Computed values

r²SCAN predicts that NaErCdF6 (P3) has a density of 6.54 g/cm³ and an energy above competing phases of 0 meV/atom.
r²SCAN gives Mg2ScAlO5 (P63/mmc) an energy of formation of -3.27 eV per atom.
Quantum ESPRESSO (PBE, equivalent core) gives the F–Si–O–Si(NH)–NH₂ dimer structure a O 1s shift of -0.24 eV and a Si 2p shift of the left atom of 2.17 eV.
HSE gives BC2N (Amm2) a calculated band gap of 1.55 eV. Experiment gives BC2N (phase not stated) a band gap of 2.0 eV.
r²SCAN predicts that Sr2CoO4 (I4/mmm) has a density of 5.54 g/cm³, an energy above competing phases of 18 meV/atom, a cohesive energy of 5.11 eV/atom and a states at Fermi level of 0.29 per eV per atom.
r²SCAN gives ReFeP (Pnma) a calculated band gap of 0.00 eV.
r²SCAN+rVV10 predicts that Cs₂LiAlCl₆ (P3̄m1) has a net moment of 0.00 μB per atom.
r²SCAN gives Sr2AlNbO6 (Fm-3m) a hole self-trapping energy of 0.22 eV and a depth of the self-trapped hole's level of 1.02 eV.
VASP (PBE) gives MoC/HfO₂/SiO₂ (t_HfO₂ = 2.5 nm, t_SiO₂ = 0.7 nm, cap plane: 1 Sc) a threshold voltage of -0.305 V, a log10 of the gate leakage of -4.02 A/cm², a channel charge of 14.6 10¹²/cm² and an effective work function of 3.91 eV.
HSE predicts that c-ZrO₂ has a calculated least direct gap of 5.40 eV. As measured, ZrO2 (monoclinic, P21/c) has a smallest direct gap of 5.3 eV (electron energy loss spectroscopy).
HSE predicts that K₃OCl (Pnma) has a calculated least direct gap of 2.42 eV.
r²SCAN gives a (331)-oriented surface of MgCuSn (F4̄3m) a surface energy of 1.03 J/m².
HSE06, with the vacuum from r²SCAN+rVV10 predicts that a (311̄)-oriented surface of RbInO (C2/m) has an ionisation energy by HSE06 of 2.86 eV and an electron affinity by HSE06 of 1.69 eV.
r²SCAN predicts that NdNiGa₂ (Cmmm) (remark: 4f moments left out) has a net moment of 0.00 μB per atom.
r²SCAN predicts that BaPtP (P-6m2) has a net moment of 0.00 μB per atom.
r²SCAN gives a (111)-oriented surface of alpha-Ta₅Si₃ (I4/mcm) a work function of 4.33 eV.
Our DFT code (PBEsol) predicts that Si: silicon with 1 P added and 3 Si removed, in charge state +1, structure 025eb3 has an energy from the start of -1.30 eV.
r²SCAN+rVV10 gives PbPtO2 (Imma) a net moment of 0.00 μB per atom.
r²SCAN predicts that WFeP (Pnma) has an energy of formation of -0.28 eV per atom.
PBE hop and exchange barriers with kinetic Monte Carlo predicts that Ag/Ag(100) at 412 K and 100 ML/s has an atoms swapped into the seed of 0.0 %.
GGA-PBE gives BaSrIrAg (Pmmn) an energy of formation of -0.14 eV per atom.
RPBE gives the (20-1) surface of Rh3Te4 (C2/m) an adsorption energy of CH3 by RPBE of 1.29 eV, an adsorption energy of C by RPBE of 3.82 eV and an adsorption energy of C less that of CH3 by RPBE of 2.53 eV.
r²SCAN+rVV10 gives a (001)-oriented surface of NaRh₂ZnSb (I4/mmm) a work function of 2.79 eV.
VASP (PBEsol with hybrid band edges) gives lithium-doped ZnTe with a dopant concentration of 10^18 cm⁻³, grown at 1000 °C and anion share 0.4 a log10 of the holes per cm³ of 17.61, a log10 of the solubility per cm³ of 21.08 and a supersaturation of -0.659 eV.